## Rh [Fm-3m]
PBE results
C44: 184.0 GPa
Poisson's ratio ν_H in the Hill approximation: 0.253
longitudinal acoustic velocity (polycrystalline average): 6.162 km s⁻¹
polycrystalline transverse sound velocity: 3.542 km s⁻¹
Debye temperature from elastic constants: 485.1 K
experiment: C44 = 184 GPa (fcc, 300 K), Poisson's ratio = 0.26 (fcc, 293 K), longitudinal speed of sound = 6190 m/s, transverse speed of sound = 3470 m/s, Debye temperature = 528.6 K (polycrystal, calorimetric, adiabatic calorimetry at 1.4-4.2 K)

## MgZn2S3 [P3m1]
MACE-MPA-0 (machine-learned potential) results
C44: 20.72 GPa

## L12 Ni3Fe [Pm-3m]
LDA results
C44: 182.0 GPa
largest local magnetic moment (spin contribution): 2.791 μ_B
Poisson's ratio ν_H in the Hill approximation: 0.300
longitudinal acoustic velocity (polycrystalline average): 6.794 km s⁻¹
polycrystalline transverse sound velocity: 3.632 km s⁻¹
Debye temperature from elastic constants: 556.9 K
experiment: C44 = 124 GPa (298 K), ordered moment = 2.97 μB (Cu3Au type (L1_2), for Fe, 298 K, neutron diffraction and magnetization); Ni3Fe (phase not stated): Debye temperature = 400 K (calorimetric, approximate value, specific heat)

## CsCl-type RuTi
PBE results
C44: 86.90 GPa
Poisson's ratio ν_H in the Hill approximation: 0.284
longitudinal acoustic velocity (polycrystalline average): 6.519 km s⁻¹
polycrystalline transverse sound velocity: 3.578 km s⁻¹
Debye temperature from elastic constants: 485.6 K

## scandium indium oxide (ScInO3) [R3c]
MACE-MPA-0 (machine-learned potential) results
C44: 70.86 GPa
highest Γ-point phonon frequency of the simulation cell: 605.9 1/cm
Poisson's ratio ν_H in the Hill approximation: 0.308
longitudinal acoustic velocity (polycrystalline average): 6.857 km s⁻¹
polycrystalline transverse sound velocity: 3.614 km s⁻¹
Debye temperature from elastic constants: 516.6 K

## scandium yttrium aluminum nitride (ScYAlN3) [P3m1]
PET-OMAD-S (machine-learned potential) results
C44: 22.21 GPa

## Mo-Ti compound MoTi [Pm-3m]
PBEsol results
C44: 8.39 GPa
Poisson's ratio ν_H in the Hill approximation: 0.457
longitudinal acoustic velocity (polycrystalline average): 5.155 km s⁻¹

## O2SeW [P4/mmm]
PET-OMat-S (machine-learned potential) results
C44: 46.99 GPa